Task: estimate the HSE result for GaIn2As3 (P3m1).
Answer: theoretical energy gap 0.16 eV

Q: What does r²SCAN give for CuK5S3 (P-62m)?
A: The theoretical energy gap is 0.85 eV.

Q: What does PBE+D3 give for Al5PAs3Sb (R3m)?
A: The theoretical energy gap is 0.49 eV.

Q: What does GLLB-SC give for delafossite CuRhO2 (R-3m) (+1.5% biaxial strain in the (0001) plane)?
A: The theoretical energy gap is 1.71 eV.
Experiment gives CuRhO2 (R-3m) an optical gap of 1.9 eV (roughly, at an unstated temperature, by diffuse reflectance, on a powder).